Simulation summary

[LDA] gallium aluminum oxide Ga3AlO6 (#8), -2% uniaxial strain along [001]: cell volume per atom = 10.0 Å^3/atom
[PBE] aluminum antimonide (AlSb) (#216), -3.6% biaxial strain in the (001) plane: cell volume per atom = 29.0 Å^3/atom [expt.: unstrained AlSb (F-43m): volume 28.86 Å³/atom (diffraction)]
[PET-OMat-S (machine-learned potential)] yttrium ruthenium silicide YRu2Si2 (#139) (remark: without LO-TO splitting): highest-frequency Γ mode without LO–TO splitting = 391 cm-1
[PBE] IrCu intermetallic (#123): ρ0λ averaged over transport directions = 4.520 10⁻¹⁶ Ω m², in-plane ρ0 × λ (⊥ c) = 4.072 10⁻¹⁶ Ω m², c-axis resistivity–mean free path product = 5.796 10⁻¹⁶ Ω m², ν_VRH = 0.358, longitudinal wave speed cL in a polycrystal = 4.522 km s⁻¹, vt (polycrystal) = 2.129 km s⁻¹